First-principles data

When PbSi3O8 (Immm) is calculated with SevenNet-0 (machine-learned potential), the atomic volume is 9.7 Å3/atom.
We ran PBE on matlockite-type PbFI and found that its atomic volume is 30.0 Å3/atom. In experiments on PbFI (P4/nmm), the volume is 26.33 Å³/atom (293 K, diffraction).
When ordered Ru2Ge0.5Si0.5 (No. 187) is calculated with PBE, the atomic volume is 13.8 Å3/atom.
When WMoC (No. 33) is calculated with r²SCAN, the atomic volume is 12.5 Å3/atom.
When InFeO3 (No. 155) ([0001] axis strained uniaxially by +3%) is calculated with PBE, the atomic volume is 11.9 Å3/atom. In the lab, unstrained InFeO3 (P63/mmc) shows a volume of 11.67 Å³/atom (296 K, diffraction).
When SiO2 (Fd-3m) (+2.4% uniaxial strain along [001]) is calculated with PET-OMat-S (machine-learned potential), the atomic volume is 17.4 Å3/atom. As measured, unstrained SiO2 (Fd-3m) has a volume of 15.04 Å³/atom (diffraction).
When WMoS2Se2 (Cm) (+1% biaxial strain in the (100) plane) is calculated with GFN1-xTB (tight binding), the atomic volume is 18.5 Å3/atom.
When Mg3ZnO4 (R-3m) (at 6 GPa) is calculated with PBEsol, the atomic volume is 9.1 Å3/atom.
When B2 ScRu (No. 221) is calculated with PBEsol, the atomic volume is 15.9 Å3/atom. Experimentally, it has a volume of 16.43 Å³/atom (diffraction).
When TaWMoN3 (Amm2) is calculated with PET-MAD-S 1.6 (machine-learned potential), the atomic volume is 10.3 Å3/atom.
When B2PN (No. 115) is calculated with r²SCAN, the atomic volume is 8.7 Å3/atom.
When tetragonal strontium magnesium tungstate (at 10 GPa) is calculated with PET-OMat-S (machine-learned potential), the atomic volume is 12.1 Å3/atom.
We ran PET-OMat-S (machine-learned potential) on Ge4Si5C5 (Cm) (-3.6% uniaxial strain along [100]) and found that its atomic volume is 13.7 Å3/atom.
We ran PBE+D3 on BiSb7Te12 (No. 160) ((0001) biaxial strain, ε = +1%) and found that its atomic volume is 33.3 Å3/atom.
We ran BLYP on rock-salt germanium(II) sulfide and found that its atomic volume is 21.8 Å3/atom. Measurements on GeS (Pnma) find a volume of 20.48 Å³/atom (diffraction).
When ordered Zr0.25Ti0.75O2 (No. 21) is calculated with rigid-ion Morse (force field), the atomic volume is 12.1 Å3/atom.